- Cd2CaSe3 (#44): AMSET without the carriers' screening of phonons (r²SCAN's bands fitted to HSE06's, with spin-orbit coupling) share of polar phonons in the pure crystal's scattering of holes at 600 K 92 %, ratio of the best axis's peak power factor with holes at 600 K by AMSET to the worst axis's at that doping 3.0, peak power factor with holes at 600 K by AMSET along the best axis 9.0 μW/(cm K²), conductivity with 10¹⁹ holes per cm³ at 600 K by AMSET 4 S/cm, mobility with 10¹⁹ holes per cm³ at 600 K by AMSET 3 cm²/(V s)
- TmScIn (P63/mmc): DFT-r2SCAN shear modulus 41 GPa, Young's modulus 103 GPa
- MgBa2Na6 (#12): DFT-r2SCAN root-mean-square Fermi velocity 4.40 10⁵ m/s, plasma frequency along a 2.51 eV, plasma frequency along b 2.41 eV, plasma frequency along c 2.35 eV
- Sc3As2S (#71): DFT-r2SCAN product of λ and the phonons' mean square energy in r2SCAN, with any correction for spin-orbit coupling 154 meV², logarithmic mean energy of the phonons that couple in r2SCAN, with any correction for spin-orbit coupling 24.7 meV
- GaHg2AgSe4 (#8): DFT-HSE06 calculated least direct gap 0.43 eV
- W3MgN4 (#221): DFT-r2SCAN magnetic moment 0.0 μB per atom
- chalcopyrite GaAgSe2: DFT-r2SCAN lattice thermal conductivity in its best direction at 300 K by the Boltzmann equation in r2SCAN 0.86 W/(m K)
- MoInO4 (#65): DFT-r2SCAN (remark: the magnetic order is undecided) largest atomic moment 0.54 μB, magnetisation 0.16 T, lead of parallel spins over the best other order 1 meV per magnetic atom
- calcite-type AlBO3: DFT-HSE06 lattice thermal conductivity along a at 300 K by the Boltzmann equation in HSE06 42.97 W/(m K), lattice thermal conductivity along b at 300 K by the Boltzmann equation in HSE06 42.97 W/(m K), lattice thermal conductivity along c at 300 K by the Boltzmann equation in HSE06 40.64 W/(m K), free path beyond which half of the heat is carried at 300 K by the Boltzmann equation in HSE06 35.5 nm, mean lattice thermal conductivity with one isotope of each element at 300 K by the Boltzmann equation in HSE06 42.77 W/(m K), share of the heat-carrying phonons' scattering that is by four-phonon collisions at 300 K by the Boltzmann equation in HSE06 3.3 %
- SnBaS3 (#62): r²SCAN+rVV10 shear modulus 30 GPa, Young's modulus 76 GPa
- GaMgTm (#189): DFT-r2SCAN volume 22 Å³ per atom; vs observed: volume 21.75 Å³/atom (diffraction)
- MgZn2-type Re2Sc: DFT-r2SCAN formation energy -0.4 eV per atom
- Mo4SrBa3O16 (#81), temperature: 300: r²SCAN+U lattice thermal conductivity in its best direction at 300 K by the Boltzmann equation in r2SCAN+U 2.19 W/(m K), mean lattice thermal conductivity with one isotope of each element at 300 K by the Boltzmann equation in r2SCAN+U 2.05 W/(m K), share of the heat-carrying phonons' scattering that is by four-phonon collisions at 300 K by the Boltzmann equation in r2SCAN+U 11.0 %, free path beyond which half of the heat is carried at 300 K by the Boltzmann equation in r2SCAN+U 18.3 nm, lattice thermal conductivity along a at 300 K by the Boltzmann equation in r2SCAN+U 2.19 W/(m K), lattice thermal conductivity along b at 300 K by the Boltzmann equation in r2SCAN+U 2.19 W/(m K)
- SnSc2Te4 (#12): DFT-r2SCAN electron-phonon coupling λ with 0.05 holes per atom in r2SCAN 0.222, logarithmic mean energy of the phonons that couple with 0.05 holes per atom in r2SCAN 9.9 meV, superconducting temperature by anisotropic theory with 0.05 holes per atom in r2SCAN 0.0 K, superconducting temperature with 0.05 holes per atom in r2SCAN 0.0 K
- Bi2O3 (#114): a photodiode's simulation (drift-diffusion, with HSE06's gap and AMSET on r²SCAN's bands) photodiode bandwidth 2.47 GHz, bandwidth-efficiency product 2.47 GHz, saturation current density 534.6 A/cm², quantum efficiency at 355 nm 100 %
- SnCa6O8 (#225): Boltzmann equation in r²SCAN share of the lattice thermal conductivity that is tunnelling between modes at 300 K by the Boltzmann equation in r2SCAN 4.38 %, ratio of the best direction's lattice thermal conductivity to the worst's at 300 K by the Boltzmann equation in r2SCAN 1.00, lattice thermal conductivity in its worst direction at 300 K by the Boltzmann equation in r2SCAN 8.66 W/(m K), mean width of the phonons, as a share of their frequency, at 300 K by the Boltzmann equation in r2SCAN 1.66 %, mean lattice thermal conductivity in r2SCAN at 300 K 8.66 W/(m K)